Computed values

crystal & space group & case & theory & remark & result & experimental value \\
\hline
Ta₂Mn₃Ge & No. 166 & FM configuration & DFT-PBEsol & - & lattice constant a 4.821 Å; lattice constant c 11.89 Å; density 12.48 g/cm³; mean distance to the nearest neighbour 2.548 Å & - \\
PbSi4O9 & P-6c2 & - & DFT-PBEsol & without LO-TO splitting & top optical phonon 1136 cm-1 & - \\
NbSi₂C₃ & No. 156 & at a pressure of 9 GPa & DFT-PBEsol & - & volume 11.0 Å³/atom & - \\
C10H6Se2 & P-1 & +2% biaxial strain in the (001) plane & r2SCAN+D3(BJ) & - & energy relative to the unstrained cell 0.493 meV/atom; mean in-plane stress, positive in tension 0.339 GPa & - \\
Cs₂PdCdBr₆ & No. 139 & - & DFT-PBEsol & doubtful: two programs disagree under PBEsol & reflectance at 589 nm 21.36 % & - \\
MnPt & No. 51 & - & DFT (r2SCAN) & - & density of states within about 0.4 eV of the Fermi level 0.369 states/eV per atom; largest spin moment on one atom 4.074 μB & MnPt (P4/mmm): ordered moment = 4.3 μB (powder, for Mn, 295 K, neutron diffraction) \\
SbS & P-3m1 & - & rVV10 & - & shear modulus (Hill average) 20.20 GPa; Young's modulus (Hill average) 51.69 GPa; elastic constant C11 86.11 GPa; elastic constant C12 32.44 GPa; elastic constant C13 26.40 GPa; elastic constant C33 39.44 GPa & - \\
CsTaH₆ & No. 148 & - & DD-RSH-CAM & - & calculated band gap 5.38 eV & - \\
Ti4Zr4CN & C2/m & - & HSE12s & - & density of states within about 0.2 eV of the Fermi level 0.752 states/eV per atom & - \\
La₃Ru₂Zn₄ & No. 12 & - & DFT-PBEsol & - & elastic Debye temperature 203.5 K & - \\
Cs₂NaInCl₆ & No. 225 & - & DFT-PBEsol & - & density 3.538 g/cm³; mean distance to the nearest neighbour 2.776 Å; lattice constant a 10.50 Å; mean distance from the In site to its 6 nearest neighbours 2.515 Å & a = 10.53 Å (cubic double perovskite, 300 K, powder X-ray diffraction refinement) \\
Ca₅MgIr₂O₁₂ & No. 1 & - & DFT (r2SCAN) & - & density 4.960 g/cm³; mean distance to the nearest neighbour 2.037 Å; lattice constant a 6.439 Å; lattice constant b 6.450 Å; lattice constant c 6.468 Å; mean distance from the Mg site to its 6 nearest neighbours 2.182 Å & - \\
Mg₂Sc₂Hf & No. 139 & - & DFT-PBEsol & - & volume 22.5 Å³/atom & - \\
RuP & No. 62 & - & DFT-PBEsol & - & density of states within about 0.4 eV of the Fermi level 0.460 states/eV per atom & - \\
anti-CdI2-type Ti₂O & No. 164 & +1% strain along [0001], no Poisson relaxation & PBEsol+DMFT & - & calculated band gap 0.00 eV & - \\
Ga4Se3S & Pm & - & PET-OMat-S+D3(BJ) (machine-learned potential) & - & energy relative to the Cm order with 39% unlike pairs 0.320 meV/atom & - \\
ordered GaP₀.₅As₀.₅ & No. 8 & ε_biax = +2% in the (010) plane & GFN1-xTB (tight binding) & - & energy relative to the unstrained cell 7.119 meV/atom; mean in-plane stress, positive in tension 2.424 GPa & - \\
YGaSe₃ & No. 62 & - & DFT-PBEsol & - & mean electron mass 0.48 m_e & - \\
C₁₈H₁₂AgS₁₂ & No. 2 & - & rVV10 & - & lowest optical phonon at the zone centre (negative if imaginary) 42.81 cm⁻¹ & - \\
NbCr₄Al₃ & No. 123 & - & rVV10 & - & orbital moment of the most magnetic element -0.007 μB; Poisson's ratio (Hill average) 0.243; longitudinal speed of sound in a polycrystal 6.809 km/s; transverse speed of sound in a polycrystal 3.969 km/s; elastic Debye temperature 539.1 K & - \\
hcp Cu & P63/mmc & +3% biaxial strain in the (0001) plane & M11-L & - & density of states within about 0.2 eV of the Fermi level 0.279 states/eV per atom; mean Fermi velocity 11.67 10⁵ m/s & - \\
C₁₀H₁₄O₄Pd & No. 2 & - & r2SCAN+rVV10 & - & hole mass (harmonic mean over directions) 1.929 m_e & - \\
HfV₂C₂ & No. 71 & - & DFT-PBEsol & - & bulk modulus 215 GPa & - \\
SnSe2 & R-3m & - & rev-vdW-DF2 & - & bulk modulus 28 GPa & - \\